| Formula | Symmetry | Case | Functional | Remark | Result | experimental value |
|---|---|---|---|---|---|---|
| Hf6CoPd2 | Amm2 | - | HSE06 hybrid DFT | - | electronic DOS in a window of about ±0.2 eV centered on the Fermi energy 0.798 states/eV per atom | - |
| BaPtBiO6 | #149 | neutral native bismuth interstitial (Bi_i), 27-atom cell, chemical potentials of the pure elements | HSE06 hybrid DFT | doubtful: it includes the strain energy of another functional's geometry | formation energy -4.9 eV | - |
| Rb2LiAlH6 | #225 | - | r2SCAN meta-GGA | - | calculated largest spacing between adjacent energy levels near the Fermi level 2.865 eV; calculated E_gap (HOMO-LUMO) 2.865 eV | - |
| rhombohedral BiAlO3 | - | iron atom occupying an aluminum lattice site (FeAl), 1/8 substitution | r2SCAN meta-GGA | - | net spin magnetization integrated over the cell 5 μB; largest atomic spin magnetic moment 4.108 μB | - |
| ScTlTe2 | R-3m | - | r2SCAN meta-GGA | - | length of lattice vector a 4.259 Å; cell parameter along the c axis 24.33 Å | a = 4.213, c = 24.099 Å (powder) |
| LaYPS | #160 | - | r2SCAN meta-GGA | - | electronic DOS in a window of about ±0.2 eV centered on the Fermi energy 0.335 states/eV per atom; avg. Fermi velocity vF 7.069 10⁵ m/s | - |
| TaNb2Se6H3 | #8 | - | DFT-LDA | doubtful | conduction-band effective mass 0.53 mₑ | - |
| ScIrAu2 | P4/mmm | Hf substituting for Sc, 1 in 8 | r2SCAN meta-GGA | - | length of lattice vector a 3.994 Å; cell parameter along the c axis 4.179 Å; average bond length at the dopant site (12 nearest neighbors) 2.865 Å; volume change per atom 0.403 % | - |
| In2AsBi | #122 | - | SevenNet-l3i5 (machine-learned potential) | - | elastic constant C44 16.67 GPa; polycrystalline Poisson's ratio ν (Hill average) 0.365; polycrystalline longitudinal sound velocity 3.244 km s⁻¹; aggregate shear-wave velocity VS 1.497 km s⁻¹; Debye characteristic temperature from elastic data 154.1 K | - |
| La2W2O9 | P-1 | As substituting for W (5-fold site), 1 in 4 | GGA-PBEsol | - | net spin magnetization integrated over the cell 1 μB; largest atomic spin magnetic moment 0.377 μB | - |
| ZrAgAl(100) | #63 | 9.3 Å thick | EAM (force field) | - | E_surf 1.4 J m-2 | - |
| CdHg2SSe2 | Cmc21 | (100) surface, 6.4 Å film | HISS | doubtful: it includes the strain energy of another functional's geometry | E_surf 0.2 J m-2 | - |
| Sn5Ge4Si3 | Cm | neutral Si-on-Sn antisite (next to 1 Ge, 1 Si and 2 Sn), 36-atom cell | DFT-LDA | - | electronic DOS in a window of about ±0.4 eV centered on the Fermi energy 0.156 states/eV per atom | - |
| BaBi2As | #12 | - | HSE06 hybrid DFT | - | electronic DOS in a window of about ±0.4 eV centered on the Fermi energy 0.184 states/eV per atom | - |
| Y2MnPt3Si4 | #115 | - | HSE06 hybrid DFT | - | electronic DOS in a window of about ±0.4 eV centered on the Fermi energy 0.346 states/eV per atom | - |
| Ga4AlP3As2(11-20) | #160 | 7.8 Å thick | TM | - | ionization potential 5.3 eV | - |